Simulation summary

We ran HSE06 on SrPbSnTiO6 (I-4) (under biaxial strain of -0.75% in the (100) plane) and found that its calculated smallest direct gap is 4.525 eV.
We ran PBEsol on CuMnO2 (P-1) (under biaxial strain of +1.5% in the (001) plane) and found that its largest spin moment on one atom is 3.501 μB, its energy relative to the unstrained cell is 2.467 meV/atom and its mean in-plane stress, positive in tension is 2.560 GPa. In experiments on unstrained CuMnO2 (triclinic low-temperature crednerite (C-1 setting), P-1), the ordered moment is 3.03 μB (for Mn, 4 K, neutron powder diffraction).
We ran PBE on fluorite HfO2 (at 3 GPa) and found that its mean electron effective mass is 0.84 electron masses.
We ran PBEsol on Ti3Co3Ge2Si (P-6) and found that its density of states at the Fermi level is 0.824 states/eV per atom.
We ran PBEsol on CuTiO2 (R-3m) (under biaxial strain of +3% in the (0001) plane) and found that its density of states within about 0.2 eV of the Fermi level is 0.714 states/eV per atom, its mean Fermi velocity is 2.340 10⁵ m/s, its energy relative to the unstrained cell is 13.88 meV/atom and its mean in-plane stress, positive in tension is 6.267 GPa.
We ran LDA on Cd3P2 (Pn-3m) and found that its density of states within about 0.2 eV of the Fermi level is 0.135 states/eV per atom.
We ran PBEsol on Co3Pd3In2Bi2 (Pmm2) (under biaxial strain of -1% in the (010) plane) and found that its lattice constant a is 4.344 Å, its lattice constant b is 5.330 Å, its lattice constant c is 7.532 Å, its density is 10.89 g/cm³, its mean distance to the nearest neighbour is 2.525 Å and its shortest distance from Co to its first shell of neighbours is 2.384 Å.
We ran PET-OMat-S (machine-learned potential) on SrFeSO2 (P4/mmm) and found that its bulk modulus is 84 GPa.